Crystal, Space group, Case, Method, Remark, Net moment [μB per atom], experiment
VMo2S4, C2/m, -, SCAN, -, 0.40, -
Sn5AuCo4, P4/mmm, -, DFT (PBEsol), -, 0.22, -
ZnNi6Mn, P-6m2, -3.6% [1-100] uniaxial strain, WC, -, 0.72, -
GaCoB2O6, R-3, "AFM, alternating (0001) planes", r2SCAN meta-GGA, -, 0.00, -
NpBr4, I41/amd, +0.75% biaxial strain in the (100) plane, HSE06 hybrid DFT, -, 0.60, -
Zr4CoN5, I4/m, "AFM, alternating (101) planes", HISS, -, 0.00, -
Pt3Co, P4/nmm, lattice parameters set to CoMn3 values, DFT-LDA, -, 0.18, unstrained Co0.25Pt0.75 (Pm-3m): saturation moment per atom 0.7 μB
MoV2SrO8, C2/m, -0.75% isotropic strain within the (010) plane, r2SCAN meta-GGA, -, 0.17, -
VPt3Se6Te2, P3m1, -, DFT-LDA, -, 0.13, -
Au12Mn3Sc, P4/mmm, -, rMS-RPBEl, not the ground state, 0.86, -
beta-MnB, -, -, DFT-LDA, -, 0.85, saturation moment per atom 0.96 μB (extrapolated to 0 K)
Mn2PbF6, P-31m, ferromagnetic order, LDA+U, -, 1.11, -
Ga2Co4Y2La, C2/m, "[001] axis strained by +2.25%, remaining dimensions unchanged", GAM, -, 0.48, -
VAg3, Pm-3m, -, r2SCAN meta-GGA, -, 0.94, -
Mn2Li14O9, P-3, +3% isotropic strain within the (0001) plane, PBEsol+U, -, 0.40, -
AmO2, Fm-3m, +1.5% biaxial strain in the (001) plane, r2SCAN meta-GGA, -, 1.67, -